{"compound": "Na2 O6 Te1 Ti1(11-20) surface", "space_group": "R-3", "system": "8.1 Å film", "method": "r2SCAN", "calculated smallest direct gap [eV]": 2.315}
{"compound": "K1 Li1 O1(001) surface", "space_group": "Cmce", "system": "12.8 Å film", "method": "HLE16", "calculated smallest direct gap [eV]": 3.137}
{"compound": "Mg2 N2 Zn1(110) surface", "space_group": "I4/mmm", "system": "6.6 Å film", "method": "HSE06", "calculated smallest direct gap [eV]": 2.018}
{"compound": "Mo2 S1 Se1 Te2", "space_group": "C2/m", "system": "2D sheet, 1 layer", "method": "r2SCAN", "calculated smallest direct gap [eV]": 1.520}
{"compound": "HgZn4Se2Te3", "space_group": "R3m", "system": "(11-20) surface, 6.3 Å film", "method": "EV93", "calculated smallest direct gap [eV]": 1.729}
{"compound": "PbSbO2I", "space_group": "P21/m", "system": "(010) surface, 10.6 Å film", "method": "HSE06", "calculated smallest direct gap [eV]": 3.345, "measured": "bulk PbSbO2I (alloy, I4/mmm): band gap = 2.48 eV (UV/Vis diffuse reflectance)"}
{"compound": "Ag1 C2 Na1", "space_group": "P4/mmm", "method": "GW (G₀W₀@r2SCAN)", "calculated smallest direct gap [eV]": 3.278}
{"compound": "Ga3NP2", "space_group": "I-4m2", "system": "(100) surface, 5.5 Å film", "method": "HSEsol", "calculated smallest direct gap [eV]": 1.198}
{"compound": "Hf2 Se3(010) surface", "space_group": "P21/m", "system": "11.0 Å film", "method": "r2SCAN", "remark": "doubtful: the gap is so narrow that the bands may be crossed or inverted", "calculated smallest direct gap [eV]": 0.115}
{"compound": "Mg1 Te3 Zn2(110) surface", "space_group": "C2221", "system": "11.8 Å film", "method": "AM05", "calculated smallest direct gap [eV]": 2.115}
{"compound": "Ag2 F4 Pd1(010) surface", "space_group": "P21/c", "system": "13.1 Å film", "method": "OFR2", "calculated smallest direct gap [eV]": 1.347}
{"compound": "Sn2S3Se", "space_group": "Cm", "system": "sheet, 2 layers", "method": "PBEsol+D3", "calculated smallest direct gap [eV]": 1.103}
{"compound": "MgZn3Se3Te", "space_group": "R3m", "system": "(11-20) surface, 8.2 Å film", "method": "r2SCAN", "calculated smallest direct gap [eV]": 2.482}
{"compound": "F2 I1 O2 Rb1", "space_group": "Pca21", "method": "HSE06", "calculated smallest direct gap [eV]": 5.992}
{"compound": "I2 Pb1", "space_group": "P3m1", "system": "2D sheet, 4 layers", "method": "r2SCAN+rVV10", "calculated smallest direct gap [eV]": 2.666, "measured": "I2 Pb1 (R-3m): band gap = 2.8 eV (film, 2 layers, scanning tunnelling spectroscopy)"}
{"compound": "O3 Sn1 Zn1(010) surface", "space_group": "Pnc2", "system": "7.8 Å film", "method": "HSE06", "calculated smallest direct gap [eV]": 2.627, "measured": "bulk O3 Sn1 Zn1 (R-3): optical gap = 3.7 eV (at an unstated temperature, by optical absorption)"}